Calculated properties

With HSE06, we obtain for a Se-on-Br substitution (site 1 of 3) in CsInBr3 [P-1] (substitution level 1/18) a calculated gap between filled and empty levels of 1.278 eV, a net spin moment of the cell of 1 μB and a largest spin moment on one atom of 0.331 μB.
Calculations on a (001)-oriented slab of VMo11 (t_film ≈ 13 Å, surface ∥ parent {110}_cubic) with HSE06 yield a calculated band gap of 0.00 eV.
Calculations on MgZr4Zn [P4/mmm] with PBEsol yield a bulk modulus of 75 GPa.
Calculations on neutral Ir on the Zn site in IrRh6Zn [P4/mmm] (32-atom supercell) with PBEsol yield a density of states within about 0.4 eV of the Fermi level of 1.069 states/eV per atom.
With HSE06, we obtain for BaAu4Bi [F-43m] a formation energy of -0.40 eV per atom.
Calculations on a neutral Al vacancy (next to 2 Al, 8 Cu and 1 Ni) in NiCu5Al4 [Cm] (30-atom cell, from the pure elements) with PBEsol yield a formation energy of 2.28 eV.
With r2SCAN, we obtain for the (110) surface of Ti4IrCu [P4/mmm] (6.4 Å film) a mean distance to the nearest neighbour of 2.580 Å, a distance between the film's outermost nuclei of 4.415 Å and a shortest distance between two atoms of 2.568 Å.
Calculations on beta-tridymite silica [P63/mmc] with SevenNet-l3i5+D3(BJ) (machine-learned potential) yield a volume of 17.2 Å³ per atom. Experiment gives it a volume of 15.23 Å³/atom (diffraction).
Calculations on a Mg-on-vanadium substitution in CV2 [P-3m1] (substitution level 1/18) with PBEsol yield a substitution energy of 2.52 eV.
With r2SCAN+D3(BJ)-ATM, we obtain for the (11-20) surface of Al3BN2P2 [P3m1] (8.2 Å film) an ionization potential of 5.05 eV.
Calculations on HfTiMoPd [P4mm] with PBEsol yield a density of states within about 0.4 eV of the Fermi level of 0.704 states/eV per atom.
With MACE-MPA-0+D3(BJ) (machine-learned potential), we obtain for In4AlAs3Sb2 [Cm] a volume of 29.6 Å³ per atom.
With PBEsol, we obtain for the (101) surface of Sc5PtAu4 [P4/mmm] (13.2 Å thick layer) a density of states within about 0.2 eV of the Fermi level of 0.759 states/eV per atom.
Calculations on a neutral native Ca interstitial in Ca2Ag4Al5 [Fmmm] (33-atom supercell) with HSE06 yield a density of states within about 0.4 eV of the Fermi level of 0.281 states/eV per atom.
Calculations on Hf3ZrSi8 [Cm] with WC (remark: doubtful: it includes the strain energy of another functional's geometry) yield an energy of mixing from HfSi2 and ZrSi2 in the Cmcm structure of -0.663 meV/atom.
With BEEF-vdW, we obtain for HfTa4Ti3Si4 [Amm2] a density of states within about 0.4 eV of the Fermi level of 0.608 states/eV per atom and an energy of mixing from TaTiSi and HfTaSi in the P4/mbm structure of 5.166 meV/atom.